First-principles data

Task: estimate the rev-vdW-DF2 result for ottemannite Sn2S3 (Pnma) (+1.5% shear strain between [010] and [001]) (remark: doubtful).
Answer: electron effective mass m* 0.88 m_0

Task: estimate the r2SCAN result for AuZn3 (Pm-3m).
Answer: volume 14.9 Å³/atom
Experimentally, AuZn3 (Pm-3n) has a volume of 15.43 Å³/atom (diffraction).

Task: estimate the r2SCAN result for CaAl2TiO6 (R32).
Answer: theoretical density 4.104 g/cm^3, mean NN distance 1.891 Å, cell length a 5.132 Å, c lattice constant 12.66 Å and avg. NN distance at the Ca site (3 neighbors) 2.194 Å

Q: What does PBEsol give for hafnium titanate (P2_1/m)?
A: The cell length a is 5.255 Å, the b is 3.355 Å, the c lattice constant is 7.428 Å, the theoretical density is 7.591 g/cm^3, the mean NN distance is 1.976 Å and the angle β between the conventional lattice vectors a and c is 104.1 degrees.
Measurements on HfTiO4 (Pbcn) find a density of 7.21 g/cm³.

Q: What does PBEsol give for D019 Ti3Sn (P63/mmc) (at 3 GPa)?
A: The volume is 16.9 Å³/atom.

Task: estimate the LDA result for Pb2AsI (Amm2) (remark: doubtful: the gap is so narrow that the bands may be crossed or inverted).
Answer: computed lowest direct bandgap 0.349 eV

Q: What does PBE give for MnFe6Pt (Cmmm) (at a pressure of 3 GPa)?
A: The net spin moment is 2.12 μ_B/atom.

Task: estimate the PBE result for niobium phosphide (I4_1md) (biaxial ε∥ = -3%, (100) plane).
Answer: c lattice constant 11.09 Å, theoretical density 6.666 g/cm^3, mean NN distance 2.510 Å, minimum first-shell coordination distance d_min of Nb 2.494 Å, maximum distance from Nb to its first-shell neighbors 2.527 Å and lattice strain perpendicular to the (100) planes 2.686 %
When unstrained NbP (tetragonal, I41md) is measured, the density is 6.5 g/cm³ (298 K). When unstrained NbP (β, NbAs type, I41md) is measured, a = 3.334, c = 11.378 Å.

Q: What does WC give for Cs2MnS2 (Ibam) (under uniaxial strain of -1.5% in the [001] direction)?
A: The largest local magnetic moment (spin contribution) is 4.269 μB.

Q: What does PBE give for InGaAsSb (P3m1) (remark: without LO-TO splitting)?
A: The maximum zone-center phonon frequency (no LO-TO splitting) is 228 cm^-1.

Q: What does SevenNet-l3i5 (machine-learned potential) give for Co2Au (P6_3/mmc) (at a pressure of 6 GPa)?
A: The volume is 13.0 Å³/atom.

Q: What does PBEsol give for Pb2SSe (P4/mmm)?
A: The cell length a is 4.249 Å, the c lattice constant is 6.004 Å, the theoretical density is 8.050 g/cm^3, the mean NN distance is 3.002 Å, the minimum first-shell coordination distance d_min of S is 3.002 Å and the maximum distance from S to its first-shell neighbors is 3.004 Å.

Q: What does LDA give for ZrCuSiAs-type LaMnAsO (P4/nmm) (at 4 GPa)?
A: The largest local magnetic moment (spin contribution) is 3.840 μB.
Measurements on LaMnAsO (ZrCuSiAs type, P4/nmm) at ambient pressure find an ordered moment of 3.34 μB (for Mn, neutron scattering).

Task: estimate the r2SCAN result for β-molybdenum disilicide (P6_222) (biaxial ε∥ = +1%, (0001) plane) (remark: without LO-TO splitting).
Answer: maximum zone-center phonon frequency (no LO-TO splitting) 418 cm^-1
Measurements on unstrained MoSi2 (I4/mmm) find a highest zone-centre phonon of 440 cm⁻¹ (Raman scattering).

Task: estimate the SevenNet-0 (machine-learned potential) result for LiRuIn2 (Fm-3m) (+3% biaxial strain in the (110) plane).
Answer: frequency of the lowest Γ-point optical mode (negative values denote imaginary frequencies) 54.46 cm^-1

Q: What does SevenNet-0 (machine-learned potential) give for Ca2MoFeSi2 (P-4m2)?
A: The formation enthalpy is -0.42 eV atom⁻¹.

Task: estimate the mBJ result for barium hexafluorostannate (R-3) (biaxial ε∥ = -0.75%, (0001) plane) (remark: doubtful).
Answer: mh* (harmonic average over directions) 9.335 m_0

Q: What does PBE give for BeGa2O4 (P2_1/m) (biaxial ε∥ = +2.4%, (001) plane)?
A: The maximum distance from Ga to its first-shell neighbors is 1.914 Å and the lattice strain perpendicular to the (001) planes is -2.396 %.

Q: What does r2SCAN give for NaGdO2 (I4_1/amd) (biaxial ε∥ = +2%, (001) plane)?
A: The net spin moment is 1.75 μ_B/atom.

Task: estimate the PBE+D3(BJ) result for Ga2SeS (P3m1) (P3m1-ordered, unlike-pair fraction 0%).
Answer: energy relative to the P-6m2 ordering with 33% unlike pairs -0.430 meV/atom

Task: estimate the LDA result for delta1-molybdenum mononitride (under uniaxial strain of +1% in the [1-100] direction).
Answer: computed band gap Eg 0.00 eV
In experiments on unstrained MoN (phase not stated), the band gap is 0 eV (a metal, no gap).

Task: estimate the PBEsol result for ScIn3N4 (Pm-3m) (biaxial ε∥ = -4.5%, (001) plane).
Answer: strain energy 62.03 meV/atom and direction-averaged in-plane stress σip (positive for tension) -19.91 GPa

Task: estimate the PBE result for Si3Sb4 (P6_3/m).
Answer: formation enthalpy 0.38 eV atom⁻¹

Task: estimate the PBE+D3 result for wurtzite GaN (P63mc) (+1.5% biaxial strain in the (11-20) plane).
Answer: computed lowest direct bandgap 1.528 eV
Measurements on unstrained GaN (wurtzite, P63mc) find a band gap of 3.4 eV (at Γ).

Q: What does HSE06@PBE give for InAlGa2S6 (Cm)?
A: The computed lowest direct bandgap is 2.631 eV.

Q: What does PET-MAD-S 1.6 (machine-learned potential) give for In4Ga3AlN8 (P-4)?
A: The volume is 13.2 Å³/atom.

Q: What does LDA give for manganese(II) bromide (C2/m) (biaxial ε∥ = +0.8%, (001) plane)?
A: The net spin moment is 0.00 μ_B/atom.

Q: What does PBEsol give for CSi7 (R3)?
A: The volume is 15.6 Å³/atom.

Task: estimate the GW (G0W0 from PBE) result for 2H-tungsten diselenide.
Answer: computed band gap Eg 1.40 eV
In the lab, WSe2 (P63/mmc) shows a band gap of 1.2 eV (2H).

Q: What does vdW-DF-C09 give for MnSbTe3 (C2/m)?
A: The net spin moment is 0.00 μ_B/atom.

Q: What does PBEsol give for VPtSSe3 (P3m1) (+3% shear, axes [1-100] and [0001])?
A: The near-Fermi-level density of states (DOS, window half-width ≈ 0.2 eV) is 0.459 states/eV per atom, the electron spin polarization in an energy window around EF is 75.82 % and the largest local magnetic moment (spin contribution) is 1.759 μB.

Q: What does EAM (force field) give for Ti2NiCu (P2_1/m)?
A: The volume is 14.5 Å³/atom.